DFT results

At the r2SCAN meta-GGA level, AlBa2F7 [#15] shows an Eg (r2SCAN, no SOC) of 7.52 eV.
At the r2SCAN meta-GGA level, LaPb2RbCl8 [#47] shows an Eg (r2SCAN, no SOC) of 3.82 eV.
According to r2SCAN meta-GGA, C3H5NO [#14] has an Eg (r2SCAN, no SOC) of 4.07 eV.
According to r2SCAN meta-GGA, Ta2TiMg2N6 [#12] has an Eg (r2SCAN, no SOC) of 1.08 eV.
According to r2SCAN meta-GGA, BeRb2Cs2Sb2 [#166] has an Eg (r2SCAN, no SOC) of 1.33 eV.
According to r2SCAN meta-GGA, TlBiTe2 [R-3m] has an Eg (r2SCAN, no SOC) of 0.58 eV.
At the r2SCAN meta-GGA level, TcNaK2O4 [#82] shows an Eg (r2SCAN, no SOC) of 0.75 eV.
According to r2SCAN meta-GGA, Zn4Te3Se [P-43m] has an Eg (r2SCAN, no SOC) of 1.62 eV.
At the r2SCAN meta-GGA level, HfBeCs2S4 [#70] shows an Eg (r2SCAN, no SOC) of 3.29 eV.
At the r2SCAN meta-GGA level, YbBr2 (ytterbium dibromide) [#58] shows an Eg (r2SCAN, no SOC) of 1.05 eV.
At the r2SCAN meta-GGA level, SnInYBr6 [#149] shows an Eg (r2SCAN, no SOC) of 3.06 eV.
Experiment gives Ba2Si5N8 (Pmn21) a band gap of 4.43 eV (orthorhombic, powder, diffuse reflection spectroscopy). According to r2SCAN meta-GGA, Ba2Si5N8 [Pmn21] has an Eg (r2SCAN, no SOC) of 3.33 eV.